Computed values

We ran revTPSS on L12 AlFe3 and found that its maximum local moment m_max is 2.37 Bohr magnetons, its Js is 1.72 T, its abs(P(EF)) is 36 % and its energetic preference for ferromagnetism over the lowest-lying alternative ordering is 96 meV per magnetic atom. In the lab, AlFe3 (phase not stated) shows an ordered moment of 1.5 μB (for Fe, Fe A site, ordered alloy). In the lab, AlFe3 (Fm-3m) shows a saturation magnetisation of 1.1 T (293 K).
We ran DFT-r2SCAN on ScSi3N5 (space group P63/mmc) and found that its ρ is 3.71 g cm⁻³, its E_compound − E_competing phases is 343 meV atom⁻¹ and its cohesive energy Ec is 5.80 eV atom⁻¹.
We ran DFT-r2SCAN on La4H7 (space group P-43m) and found that its atomic volume is 16 A^3/atom.
When Hf2NbFe (space group R-3m) is calculated with DFT-r2SCAN, the maximum local moment m_max is 2.32 Bohr magnetons, the Js is 0.00 T, the abs(P(EF)) is 0.00 % and the energetic preference for ferromagnetism over the lowest-lying alternative ordering is -30 meV per magnetic atom.
We ran DFT-r2SCAN on the (100) surface of Pt3Ge2 (space group Pnma) and found that its γ_surf is 1.0 J m⁻².
When Cu2FeGa3O7 (space group R3m, #160) is calculated with r2SCAN+U+rVV10, the bulk modulus B0 is 186 GPa.
When FeS (space group P-62m, #189) is calculated with r2SCAN+rVV10, the atomic volume is 15 A^3/atom. As measured, FeS (P-62c) has a volume of 15.08 Å³/atom (294 K, diffraction).
When CdMn3O8Ti2 (space group C222_1, #20) is calculated with r2SCAN+U, the calculated energy gap is 1.9 eV.